Simulation summary

| Compound | Space group | Case | experiment | Method | Remark | Result |
|---|---|---|---|---|---|---|
| L12 Pt₃Fe | Pm-3m, cubic | - | ordered moment 3.3 μB (for Fe, in the phase with alternating ferromagnetic (110) sheets, on a bulk sample) | r²SCAN | not the ground state | electronic DOS in a window of about ±0.2 eV centered on the Fermi energy 0.742 states/eV per atom; average electron speed at the Fermi level 4.232 10⁵ m/s; spin polarization near the Fermi level -23.69 %; largest local magnetic moment (spin contribution) 3.529 Bohr magnetons |
| Hg₂Zn₅S₆Se | R3m, rhombohedral | under biaxial strain of -0.75% in the (0001) plane | - | GGA-PBE | - | ΔE vs. the undeformed cell 0.907 meV atom⁻¹; average in-plane stress (tensile positive) -0.842 GPa |
| ordered Bi₂Se₀.₇₅Te₀.₂₅ | P3m1, trigonal | - | - | GFN1-xTB (tight binding) | doubtful: it relaxed to a cell whose proportions differ from the given one's by over 8% | atomic volume 29.2 Å³ per atom |
| Sr₃Hf₂SnO₉ | P4/mmm, tetragonal | at p = 7.5 GPa | - | HSE06@PBE | - | theoretical direct gap E_g,dir 5.513 eV |